Simulation summary

Ge9Si2Sn (No. 8) by DFT-LDA (remark: doubtful: the gap is so narrow that the bands may be crossed or inverted) -> calculated bandgap energy 0.03 eV
Fe2Co3 (I4/mmm), (001) surface, 7.1 Å film by GGA-PBE (remark: doubtful) -> density of electronic states g(E) within roughly 0.2 eV on either side of the Fermi level 0.684 states/eV per atom
face-centered cubic nickel by GGA-PBEsol -> mean atomic volume 10.4 Å^3/atom [measured: volume 10.94 Å³/atom (293 K, diffraction)]
AlAs2Ga2P (No. 156) by PET-OMAD-S (machine-learned potential) -> G_VRH 38.72 GPa, Hill-averaged Young's modulus 98.04 GPa, C11 130.2 GPa, C12 44.60 GPa, C13 35.17 GPa, C33 138.1 GPa
CdS2SeZn2 (No. 156), neutral V_S defect (next to 1 Cd and 3 Zn), 24-atom cell, from the pure elements by MACE-MPA-0 (machine-learned potential) -> energy of formation 3.23 eV
cadmium(II) chloride (No. 166), freestanding sheet, 2 layers by HSE06@PBE -> electron affinity 3.93 eV
Cu3Ni2 (No. 139), (110) surface plane, 3.5 Å film by r²SCAN -> net magnetic moment μ 0.27 μ_B/atom
3R-molybdenum diselenide (No. 160), freestanding sheet, 4 layers by rev-vdW-DF2 (remark: doubtful) -> electron effective mass m* 0.67 m_0